Formula, Symmetry, Case, observed, Functional, Volume per atom [Å³ per atom]
Cu3Au-type Pt3Ti, -, under biaxial strain of +1.2% in the (001) plane, unstrained Pt3Ti (Pm-3m): volume 14.80 Å³/atom (diffraction), MACE-MPA-0 (machine-learned potential), 15.5
monoclinic MoHfO5, "Pm, No. 6", under biaxial strain of -1.5% in the (001) plane, -, PET-OMat-S+D3(BJ) (machine-learned potential), 13.3
trigonal SiGe, "P-3m1, No. 164", -, -, DFT-LDA, 21.2
monoclinic Al4PAs3, "Cm, No. 8", under biaxial strain of -1.5% in the (001) plane, -, GFN1-xTB (tight binding), 21.2